First-principles data

orthorhombic TaGeTe₄ [Cmc2₁, #36]; r²SCAN (remark: doubtful: it includes the strain energy of another functional's geometry); formation enthalpy: -0.20 eV atom⁻¹
tetragonal NbNi₂Al [P4/mmm, #123]; HSE (remark: doubtful: it includes the strain energy of another functional's geometry); formation enthalpy: -0.43 eV atom⁻¹
B2 OsAl; r²SCAN; formation enthalpy: -0.45 eV atom⁻¹; vs expt.: formation enthalpy -77 kJ/mol (powder, direct synthesis calorimetry)
CaBiO2Cl [P21/m]; HSE; formation enthalpy: -2.06 eV atom⁻¹
tetragonal ScTa₈ [I4/mmm, #139]; PET-OMAD-S (machine-learned potential); formation enthalpy: 0.08 eV atom⁻¹
cubic Hf₇Ta [Im3̄m, #229]; r²SCAN; formation enthalpy: 0.22 eV atom⁻¹
Mn2Co3Si [Cmmm]; vdW-DF2 (remark: doubtful: it includes the strain energy of another functional's geometry); formation enthalpy: -0.13 eV atom⁻¹
monoclinic Pd₃Rh₄PtAg₄ [Cm, #8]; r²SCAN; formation enthalpy: 0.12 eV atom⁻¹
orthorhombic BaCa₂ZnSe₄ [Cmcm, #63]; MACE-MPA-0 (machine-learned potential); formation enthalpy: -1.68 eV atom⁻¹
trigonal CsLiTeCl₆ [P312, #149]; r²SCAN; formation enthalpy: -1.40 eV atom⁻¹
Ag4Ga4Se3S5 [P1]; r²SCAN; formation enthalpy: -0.60 eV atom⁻¹
Pt7Cu2 [P-31m]; SOGGA11; formation enthalpy: -0.11 eV atom⁻¹
orthorhombic Ta₃NbPd₈ [Immm, #71]; DFT-LDA (remark: doubtful: it includes the strain energy of another functional's geometry); formation enthalpy: -0.44 eV atom⁻¹
trigonal CoNiW₂P₄ [P3̄m1, #164]; PET-OMat-S (machine-learned potential); formation enthalpy: -0.48 eV atom⁻¹
orthorhombic PdAl₃ [Pnma, #62]; DFT-LDA (remark: doubtful: it includes the strain energy of another functional's geometry); formation enthalpy: -0.49 eV atom⁻¹
orthorhombic CsRb₄Br₅ [Immm, #71]; r2SCAN+D4+SOC (remark: doubtful: it includes the strain energy of another functional's geometry); formation enthalpy: -2.11 eV atom⁻¹